Simulation summary

Q: What does DFT-PBE give for HfBrCl in P4/nmm (remark: without LO-TO splitting)?
A: The top optical phonon is 242 cm⁻¹.

Q: What does mBJ give for scheelite hafnium germanate?
A: The calculated smallest direct gap is 6.379 eV.

Q: What does MACE-MPA-0 (machine-learned potential) give for monoclinic NiAg2Hg in C2/m, no. 12?
A: The volume is 17 Å³ per atom.

Task: estimate the PET-OMat-S (machine-learned potential) result for rhombohedral MgCdTe2 in R3m, no. 160 (+0.75% isotropic strain within the (0001) plane).
Answer: volume 36 Å³ per atom

Task: estimate the DFT-r2SCAN result for tetragonal PbZrO3 (PZO) in P4mm, no. 99 (constrained to the PbTiO3 lattice).
Answer: calculated smallest direct gap 3.049 eV

Task: estimate the DFT-PBEsol result for orthorhombic FeCo3PtNi3 in Pmm2, no. 25 (-1.2% strain applied along the [010] axis).
Answer: density of states within about 0.2 eV of the Fermi level 1.013 states/eV per atom, spin polarisation near the Fermi level -66.56 %, largest spin moment on one atom 2.508 μB, energy relative to the unstrained cell 1.835 meV/atom and uniaxial stress, positive in tension -4.275 GPa

Q: What does DFT-PBE give for hexagonal TaCrC2 in P-6m2, no. 187 (20 GPa)?
A: The volume is 11 Å³ per atom.

Q: What does GLLB-SC give for rhombohedral BiAlO3 in R3m, no. 160?
A: The mean electron mass is 0.35 electron masses.

Task: estimate the RPBE result for fluorite cadmium(II) fluoride in Fm-3m, no. 225.
Answer: calculated band gap 2.9 eV
In experiments on it, the band gap is 8.0 eV (approximate).

Q: What does DFT-PBEsol give for orthorhombic Cu6AlSn in Pmm2, no. 25?
A: The energy of formation is -0.1 eV per atom.

Task: estimate the PET-MAD-S 1.6 (machine-learned potential) result for vacancy-ordered double perovskite Cs2TeCl6 in Fm-3m (-2.4% uniaxial strain along [110]).
Answer: volume 32 Å³ per atom
Measurements on unstrained Cs2TeCl6 (Fm-3m) find a volume of 31.69 Å³/atom (diffraction).

Q: What does DFT-PBEsol give for Chevrel-phase Mo6SnS8 (remark: doubtful)?
A: The density of states within about 0.4 eV of the Fermi level is 0.471 states/eV per atom.

Q: What does BLYP give for cubic perovskite caesium cadmium bromide in Pm-3m, no. 221?
A: The volume is 38 Å³ per atom.
Experimentally, CsCdBr3 (Pm-3m) has a volume of 30.28 Å³/atom (diffraction).

Task: estimate the DFT-PBEsol result for orthorhombic Au4GeSiSb4 in Amm2, no. 38 (constrained to the Au4PbSiSb4 lattice).
Answer: mean distance to the nearest neighbour 2.661 Å and mean distance from the Ge site to its 9 nearest neighbours 2.933 Å

Q: What does rigid-ion Morse (force field) give for BaSrZr2O6 in P4/mmm (+3.6% biaxial strain in the (001) plane)?
A: The energy relative to the unstrained cell is 44.20 meV/atom and the mean in-plane stress, positive in tension is 12.24 GPa.

Task: estimate the HSE03 result for 3C-silicon carbide.
Answer: calculated smallest direct gap 5.471 eV
Measurements on it find a smallest direct gap of 6.0 eV (3C, 298 K).

Q: What does DFT-r2SCAN give for tetragonal SrCaHf2O6 in I-42m, no. 121 (-2.4% isotropic strain within the (001) plane)?
A: The calculated band gap is 4.8 eV.

Q: What does DFT-PBEsol give for GaScN2 in P3m1?
A: The energy relative to the P-6m2 structure is -45.99 meV/atom.

Task: estimate the DFT (LDA) result for trigonal Sn2GeSeTe2 in P-3m1, no. 164.
Answer: volume 28 Å³ per atom

Q: What does PBE+D3(BJ) give for B-niobium(V) oxide in C2/c, no. 15?
A: The lattice constant a is 12.82 Å, the lattice constant b is 4.894 Å, the lattice constant c is 5.577 Å, the density is 5.214 g/cm³, the mean distance to the nearest neighbour is 1.863 Å and the β of the conventional cell is 104.6 °.
As measured, Nb2O5 (C2/c) has a = 12.73 Å (crystal structure determination, on the paper's own axes) and a density of 5.29 g/cm³ (B, X-ray).

Task: estimate the GFN1-xTB (tight binding) result for tetragonal Ga2PAs in P-4m2, no. 115 (constrained to the In2PAs lattice).
Answer: elastic constant C44 27.81 GPa, Poisson's ratio (Hill average) 0.148, longitudinal speed of sound in a polycrystal 4.057 km/s, transverse speed of sound in a polycrystal 2.608 km/s and elastic Debye temperature 283.3 K

Task: estimate the PET-MAD-S 1.6 (machine-learned potential) result for trigonal CsTlI2 in P-3m1, no. 164 (remark: without LO-TO splitting).
Answer: top optical phonon 70 cm⁻¹

Q: What does HSE06@PBE give for monoclinic CdZn3O4 in Cm, no. 8 (P1 ordering, 46% unlike pairs)?
A: The calculated band gap is 2.0 eV.
When CdZn3O4 (alloy, P63mc) is measured, the band gap is 2.46 eV (film, near-band-edge luminescence).

Task: estimate the DFT-PBEsol result for hexagonal LiMgPt4 in P-6, no. 174 (+2.4% isotropic strain within the (0001) plane).
Answer: lattice constant a 4.854 Å, lattice constant c 4.447 Å, density 14.85 g/cm³, mean distance to the nearest neighbour 2.744 Å, shortest distance from Mg to its first shell of neighbours 2.760 Å and longest distance from Mg to its first shell of neighbours 2.802 Å

Task: estimate the DFT (LDA) result for trigonal SnPb3 in P3m1, no. 156 (1 GPa).
Answer: change in volume -2.571 %

Task: estimate the DFT-PBE result for orthorhombic NbZr2O6 in Immm, no. 71 (-2.4% isotropic strain within the (001) plane).
Answer: lattice constant a 3.510 Å, lattice constant b 4.942 Å, lattice constant c 11.05 Å, density 6.433 g/cm³, mean distance to the nearest neighbour 2.155 Å and shortest distance from O to its first shell of neighbours 2.136 Å

Task: estimate the MACE-MPA-0 (machine-learned potential) result for trigonal La2YScO6 in P3m1, no. 156.
Answer: lowest optical phonon at the zone centre (negative if imaginary) 46.06 cm⁻¹

Task: estimate the DFT-r2SCAN result for a 2D form of Ga2Se2Te (constrained to the Sb2Se2Te lattice) (remark: doubtful).
Answer: density of states within about 0.2 eV of the Fermi level 0.334 states/eV per atom

Q: What does PET-OMat-S (machine-learned potential) give for Mg2CdZn3O6 in R3 (+1.2% uniaxial strain along [0001])?
A: The energy relative to the unstrained cell is 0.620 meV/atom and the uniaxial stress, positive in tension is 1.310 GPa.

Task: estimate the r²SCAN+rVV10 result for rhombohedral Li2TaNbO6 in R3, no. 146 (4 GPa).
Answer: calculated smallest direct gap 4.141 eV

Q: What does HSE06@PBE give for rhombohedral Al2PSb in R3m, no. 160 (Pm ordering, 50% unlike pairs)?
A: The calculated band gap is 1.0 eV.

Q: What does DFT-r2SCAN give for Dy2O3 in P-3m1?
A: The largest spin moment on one atom is 4.833 μB.